DFT results

[HSE06+D3] Cu₃Ga₃Te₂I₈ (space group C222, no. 21): calculated lowest direct bandgap = 2.33 eV, ρ_calc = 5.45 g/cm^3, formation energy ΔEcp relative to the most competing phases = 6 meV atom⁻¹
[hybrid DFT (HSE06)] lithium lanthanum copper oxide (LiLa₂CuO₄) (space group P4/mmm, no. 123): calculated lowest direct bandgap = 3.36 eV
[hybrid DFT (HSE06)] Mg2RuH6 (space group I4/m): calculated lowest direct bandgap = 4.56 eV
[hybrid DFT (HSE06)] calcium gold chloride (CaAu₂Cl₄) (space group I4/mcm, no. 140): calculated lowest direct bandgap = 3.67 eV, calculated band gap with SOC = 3.41 eV, ρ_calc = 5.35 g/cm^3, formation energy ΔEcp relative to the most competing phases = 51 meV atom⁻¹
[hybrid DFT (HSE06)] iridium tin arsenide (IrSnAs) (space group Pmn2₁, no. 31): calculated lowest direct bandgap = 0.63 eV
[hybrid DFT (HSE06)] CdB₂₁N₂₁ (space group P-6, no. 174): calculated lowest direct bandgap = 4.16 eV
[hybrid DFT (HSE06)] (H₃O)Ge₂HBr₂ (space group R3m, no. 160): calculated lowest direct bandgap = 1.09 eV
[hybrid DFT (HSE06)] BaSrBiTaO₆ (space group P2₁, no. 4): calculated lowest direct bandgap = 5.00 eV, calculated band gap with SOC = 4.55 eV, ρ_calc = 7.29 g/cm^3, formation energy ΔEcp relative to the most competing phases = 63 meV atom⁻¹
[hybrid DFT (HSE06)] lithium tetrafluoroaurate (LiAuF₄) (space group C2/c, no. 15): calculated lowest direct bandgap = 4.35 eV
[hybrid DFT (HSE06)] calcium magnesium antimonide (CaMg₂Sb₂) (space group P-3m1, no. 164): calculated lowest direct bandgap = 2.06 eV
[hybrid DFT (HSE06)] BaNd₃ON₃ (space group P4/mmm, no. 123) (remark: 4f levels left out): calculated lowest direct bandgap = 0.74 eV
[hybrid DFT (HSE06)] sodium copper selenide (NaCu₃Se₂) (space group C2/m, no. 12): calculated lowest direct bandgap = 0.84 eV
[r²SCAN+U] delafossite cuprous ferrite (space group R-3m, no. 166): calculated lowest direct bandgap = 1.04 eV
[hybrid DFT (HSE06)] CaPb2Cl6 (space group P-62m): calculated lowest direct bandgap = 4.04 eV
[hybrid DFT (HSE06)] cesium cobalt tantalum sulfide (CsCo₂TaS₆) (space group P-31m, no. 162): calculated lowest direct bandgap = 1.61 eV
[hybrid DFT (HSE06)] HCl (space group Cmc21): calculated lowest direct bandgap = 7.28 eV
[hybrid DFT (HSE06)] NaMgCoH6 (space group F-43m): calculated lowest direct bandgap = 3.78 eV
[hybrid DFT (HSE06)] Ba₃I₅Cl (space group Amm2, no. 38): calculated lowest direct bandgap = 4.04 eV
[hybrid DFT (HSE06)] NaAgWO4 (space group P21): calculated lowest direct bandgap = 3.59 eV
[hybrid DFT (HSE06)] actinium tin chloride (Ac₂SnCl₂) (space group P-3m1, no. 164): calculated lowest direct bandgap = 1.14 eV
[hybrid DFT (HSE06)] Rb2OTe (space group P321): calculated lowest direct bandgap = 3.22 eV
[hybrid DFT (HSE06)] Mg₄SbS₂Br (space group I-42m, no. 121): calculated lowest direct bandgap = 2.15 eV
[DFT (r2SCAN)] rubidium aluminum selenide (RbAlSe₂) (space group I-42d, no. 122): calculated lowest direct bandgap = 3.36 eV
[hybrid DFT (HSE06)] Sb₂Se₂S (space group R-3m, no. 166): calculated lowest direct bandgap = 0.52 eV [experiment: Sb2Se2S (alloy, Pnma): band gap = 1.25 eV (nanostructure, optical absorption)]